DFT results

DFT-PBEsol run on calcium ferrite-type SrIn2O4, -1.6% (001) biaxial strain finished: cell volume per atom = 12.9 A^3/atom [observed: unstrained SrIn2O4 (Pnma): volume 13.10 Å³/atom (diffraction)]
DFT (r2SCAN) run on Sr2AsI in R-3m, ε_[1-100] = -1.5%, uniaxial finished: cell volume per atom = 35.9 A^3/atom
r²SCAN+rVV10 run on NaMoTl2F6 in Fm-3m finished: cell volume per atom = 15.5 A^3/atom [observed: volume 16.17 Å³/atom (diffraction)]
r²SCAN+SOC run on GeSb2Se2Te2 in R-3m finished: cell volume per atom = 27.3 A^3/atom
DFT-PBEsol run on AlBF4 in I-42m (remark: doubtful: two programs disagree under PBEsol) finished: cell volume per atom = 15.4 A^3/atom
DFT (LDA) run on CuInSSe in I212121 finished: cell volume per atom = 21.9 A^3/atom
GFN1-xTB (tight binding) run on ordered Ga0.75Al0.25P0.5As0.5 in Fmm2 finished: cell volume per atom = 22.7 A^3/atom
DFT-PBEsol run on ordered HgS0.25Se0.5Te0.25 in I-42m finished: cell volume per atom = 29.2 A^3/atom
MN15 run on TiNH in F-43m finished: cell volume per atom = 8.2 A^3/atom
PET-MAD-S 1.6 (machine-learned potential) run on rocksaline MgMoN2 finished: cell volume per atom = 9.6 A^3/atom [observed: volume 9.68 Å³/atom (298 K, diffraction)]
OFR2 run on Cr2Pt3 in I4/mmm (remark: doubtful) finished: cell volume per atom = 13.6 A^3/atom
hybrid DFT (HSE06) run on ordered Cd0.5Hg0.25Zn0.25S in Pmm2 finished: cell volume per atom = 24.1 A^3/atom